r2SCAN gives Zr6O2N [P-31m] a volume of 15.9 Å³/atom.
r2SCAN+rVV10 gives TlF3·H2O [Cm, no. 8] a volume of 10.8 Å³/atom.
r2SCAN predicts that Sr4Zr3Ti3O16 [I-4m2, no. 119] has a volume of 12.9 Å³/atom.
r2SCAN predicts that Ni2FeSb [P4/nmm] has a volume of 15.6 Å³/atom.
r2SCAN gives Li3EuNb20O31N [P1, no. 1] a volume of 13.4 Å³/atom.
r2SCAN+rVV10 gives MgZn2Te2Se [P3m1] a volume of 27.5 Å³/atom.
HSE06 gives La3IrO6 [R-3c, no. 167] a volume of 14.9 Å³/atom.
r2SCANh predicts that CaCeY7Mn7O24 [P1] has a volume of 11.5 Å³/atom.
r2SCAN predicts that Zr3Tl2N2 [P-3m1, no. 164] has a volume of 17.4 Å³/atom.
r2SCAN predicts that BeAl2O4 [Pmma, no. 51] has a volume of 8.2 Å³/atom. Measurements on BeAl2O4 (Pnma) find a volume of 8.16 Å³/atom (diffraction).
r2SCAN+rVV10 predicts that Ca7Cd4As4Te5 [R-3m] has a volume of 27.8 Å³/atom.
r2SCAN+U predicts that NaNi2Al2Ge2SbO12 [C2] has a volume of 12.0 Å³/atom.
HSE06 predicts that BN [F-43m] has a volume of 5.8 Å³/atom. Experiment gives it a volume of 5.91 Å³/atom (diffraction).
r2SCAN gives Y4ZrAlSi2 [C2/m] (no spin) a volume of 24.3 Å³/atom.
r2SCAN gives RhBi4 [Im-3m, no. 229] a volume of 29.7 Å³/atom.
r2SCAN+U predicts that VB2O4 [C2/c, no. 15] has a volume of 8.0 Å³/atom.
r2SCAN+rVV10 predicts that 2H-NbTe2 [P63/mmc] (no spin) has a volume of 27.4 Å³/atom. As measured, NbTe2 (C2/m) has a volume of 26.20 Å³/atom (diffraction).
HSE06 predicts that CaV4O9 [P4/n, no. 85] has a volume of 12.6 Å³/atom. In experiments on CaV4O9 (P4/n), the volume is 12.42 Å³/atom (diffraction).
r2SCAN gives Ti3Nb2N6 [Cmmm, no. 65] a volume of 10.5 Å³/atom.
r2SCAN+rVV10 gives PtTlBi [F-43m, no. 216] a volume of 24.8 Å³/atom.
r2SCAN+rVV10 gives Si4O5(BO3)2 [P1] a volume of 12.8 Å³/atom.
r2SCAN predicts that Ca2Bi2Mg2O9 [P-3c1, no. 165] has a volume of 13.1 Å³/atom.
r2SCAN gives Zr5Ru4Si [P4/mmm, no. 123] a volume of 17.4 Å³/atom.
r2SCAN gives ZrRh3Au2 [P-3m1, no. 164] a volume of 16.0 Å³/atom.
r2SCAN gives KPt4CdB2 [I-42m, no. 121] a volume of 19.9 Å³/atom.
r2SCAN+rVV10 gives Rb2CaSnO4 [Pnnm, no. 58] a volume of 15.7 Å³/atom.
r2SCAN gives Sc3Hf4TaN8 [R-3m, no. 166] a volume of 11.3 Å³/atom.
r2SCAN+rVV10 predicts that Li3Zn4GaAl2Si10S10 [C2/m] has a volume of 19.8 Å³/atom.
r2SCAN predicts that Na2GaIO6 [R3, no. 146] has a volume of 12.1 Å³/atom.
r2SCAN predicts that Zr4AgHg3 [I4/mmm, no. 139] has a volume of 21.0 Å³/atom.
r2SCAN gives LiZnSiPN4 [I-4, no. 82] a volume of 9.7 Å³/atom.
r2SCAN gives Ta4HgC2PS2 [P-6m2, no. 187] a volume of 16.9 Å³/atom.